| Formula | Symmetry | expt. | Theory | Result |
|---|---|---|---|---|
| Li$_{3}$Mg$_{2}$SbO$_{6}$ | C2/m, monoclinic | - | r²SCAN shifted to the HSE06 gap | n(0) 1.75; ε$_{inf}$ 3.05; index of refraction n for 589 nm light 1.77; static electronic birefringence 0.026; birefringence (λ = 589 nm) 0.027; Abbe value 54 |
| Ti(PO$_{4}$)F | C2/c, monoclinic | - | r²SCAN shifted to the HSE06 gap | n(0) 1.88; ε$_{inf}$ 3.52; index of refraction n for 589 nm light 1.93; static electronic birefringence 0.184; birefringence (λ = 589 nm) 0.216; Abbe value 21 |
| RbLaPuBr$_{6}$ | P-31c, trigonal | - | r²SCAN+rVV10 shifted to the HSE06 gap | n(0) 1.90; ε$_{inf}$ 3.61; index of refraction n for 589 nm light 1.90; static electronic birefringence 0.203; birefringence (λ = 589 nm) 0.258; E$_{onset}$ (direct absorption, α = 1/μm) 1.60 eV |
| LiAgSnBr$_{4}$ | Imma, orthorhombic | - | r²SCAN+rVV10 shifted to the HSE06 gap | n(0) 2.11; ε$_{inf}$ 4.47; index of refraction n for 589 nm light 2.22; static electronic birefringence 0.004; birefringence (λ = 589 nm) 0.007; Abbe value 14 |
| NaSnVO$_{5}$ | C2/c, monoclinic | - | r²SCAN shifted to the HSE06 gap | n(0) 1.93; ε$_{inf}$ 3.73; index of refraction n for 589 nm light 1.98; static electronic birefringence 0.076; birefringence (λ = 589 nm) 0.085; Abbe value 25 |
| FrEuCl$_{3}$ | P4/mbm, tetragonal | - | r²SCAN+rVV10 shifted to the HSE06 gap | n(0) 1.68; ε$_{inf}$ 2.83; index of refraction n for 589 nm light 1.72; static electronic birefringence 0.004; birefringence (λ = 589 nm) 0.006; Abbe value 21 |
| NaTlGa2Te4 | I422 | - | r²SCAN shifted to the HSE06 gap + spin-orbit coupling | n(0) 3.21; ε$_{inf}$ 10.3; index of refraction n for 589 nm light 4.11; static electronic birefringence 0.213; birefringence (λ = 589 nm) 0.350; E$_{onset}$ (direct absorption, α = 1/μm) 1.55 eV |
| Cu$_{2}$NiSn$_{3}$S$_{8}$ | R-3m, rhombohedral | - | r²SCAN shifted to the HSE06 gap | n(0) 2.95; ε$_{inf}$ 8.73; index of refraction n for 589 nm light 3.47; static electronic birefringence 0.020; birefringence (λ = 589 nm) 0.189; E$_{onset}$ (direct absorption, α = 1/μm) 1.57 eV |
| 12R-Cs$_{2}$NaCrF$_{6}$ | - | - | r²SCAN+U shifted to the HSE06 gap | n(0) 1.51; ε$_{inf}$ 2.29; index of refraction n for 589 nm light 1.52; static electronic birefringence 0.001; birefringence (λ = 589 nm) 0.001; Abbe value 82 |
| Rb$_{2}$MnBr$_{3}$Cl | Ama2, orthorhombic | - | r²SCAN+U+rVV10 shifted to the HSE06 gap | n(0) 1.68; ε$_{inf}$ 2.81; index of refraction n for 589 nm light 1.70; static electronic birefringence 0.016; birefringence (λ = 589 nm) 0.018; Abbe value 36 |
| Ca2Bi2O5 | P21/c | - | r²SCAN shifted to the HSE06 gap | n(0) 2.22; ε$_{inf}$ 4.93; index of refraction n for 589 nm light 2.33; static electronic birefringence 0.157; birefringence (λ = 589 nm) 0.217; Abbe value 14 |
| Ba(OH)Br | P6$_{3}$mc, hexagonal | - | r²SCAN shifted to the HSE06 gap | n(0) 1.70; ε$_{inf}$ 2.89; index of refraction n for 589 nm light 1.73; static electronic birefringence 0.012; birefringence (λ = 589 nm) 0.011; Abbe value 40 |
| RbCeSe$_{2}$ | R-3m, rhombohedral | - | r²SCAN+rVV10 shifted to the HSE06 gap | n(0) 2.05; ε$_{inf}$ 4.22; index of refraction n for 589 nm light 2.12; static electronic birefringence 0.096; birefringence (λ = 589 nm) 0.113; Abbe value 23 |
| Hg$_{7}$InS$_{6}$Cl$_{5}$ | P-1, triclinic | - | r²SCAN+rVV10 shifted to the HSE06 gap | n(0) 2.33; ε$_{inf}$ 5.41; index of refraction n for 589 nm light 2.45; static electronic birefringence 0.166; birefringence (λ = 589 nm) 0.196; E$_{onset}$ (direct absorption, α = 1/μm) 2.97 eV |
| CoInTiSe3 | P21/m | - | r²SCAN shifted to the HSE06 gap | n(0) 3.72; ε$_{inf}$ 13.8; index of refraction n for 589 nm light 3.81; static electronic birefringence 0.444; birefringence (λ = 589 nm) 0.301; E$_{onset}$ (direct absorption, α = 1/μm) 1.04 eV |
| Na3NiH5 | Cmcm | - | r²SCAN shifted to the HSE06 gap | n(0) 2.08; ε$_{inf}$ 4.32; index of refraction n for 589 nm light 2.52; static electronic birefringence 0.194; birefringence (λ = 589 nm) 0.830; E$_{onset}$ (direct absorption, α = 1/μm) 2.12 eV |
| Na2As2Se5 | C2/m | - | r²SCAN+rVV10 shifted to the HSE06 gap | n(0) 5.10; ε$_{inf}$ 26.0; static electronic birefringence 4.668; birefringence (λ = 589 nm) 4.019; E$_{onset}$ (direct absorption, α = 1/μm) 0.67 eV; calculated absorption edge offset above E$_{g}$ 0.06 eV |
| AmVO4 | Fddd | - | r²SCAN shifted to the HSE06 gap | n(0) 2.07; ε$_{inf}$ 4.28; index of refraction n for 589 nm light 2.13; static electronic birefringence 0.147; birefringence (λ = 589 nm) 0.158; Abbe value 21 |
| CsSrRuCl6 | P312 | - | r²SCAN+rVV10 shifted to the HSE06 gap | n(0) 1.69; ε$_{inf}$ 2.87; index of refraction n for 589 nm light 1.74; static electronic birefringence 0.016; birefringence (λ = 589 nm) 0.039; E$_{onset}$ (direct absorption, α = 1/μm) 2.29 eV |
| Ca2MgAsP | Cmc21 | - | r²SCAN shifted to the HSE06 gap | n(0) 2.71; ε$_{inf}$ 7.36; index of refraction n for 589 nm light 3.08; static electronic birefringence 0.018; birefringence (λ = 589 nm) 0.025; E$_{onset}$ (direct absorption, α = 1/μm) 2.26 eV |
| SrMgTe$_{2}$ | R-3m, rhombohedral | - | r²SCAN+rVV10 shifted to the HSE06 gap | n(0) 2.57; ε$_{inf}$ 6.60; index of refraction n for 589 nm light 2.79; static electronic birefringence 0.025; birefringence (λ = 589 nm) 0.044; E$_{onset}$ (direct absorption, α = 1/μm) 3.04 eV |
| H | Pa-3, cubic | H2 (P63/mmc): refractive index = 1.13 (at 514 nm, 4.4 K) | r²SCAN+rVV10 shifted to the HSE06 gap | n(0) 1.22; ε$_{inf}$ 1.49; index of refraction n for 589 nm light 1.23; Abbe value 71; E$_{onset}$ (direct absorption, α = 1/μm) 11.49 eV; calculated absorption edge offset above E$_{g}$ 0.52 eV |
| CHO | P-1, triclinic | - | r²SCAN+rVV10 shifted to the HSE06 gap | n(0) 1.72; ε$_{inf}$ 2.96; index of refraction n for 589 nm light 1.76; static electronic birefringence 0.310; birefringence (λ = 589 nm) 0.354; Abbe value 23 |
| GdAgS$_{2}$ | P4$_{1}$2$_{1}$2, tetragonal | - | r²SCAN shifted to the HSE06 gap | n(0) 2.50; ε$_{inf}$ 6.23; index of refraction n for 589 nm light 2.67; static electronic birefringence 0.041; birefringence (λ = 589 nm) 0.049; Abbe value 10 |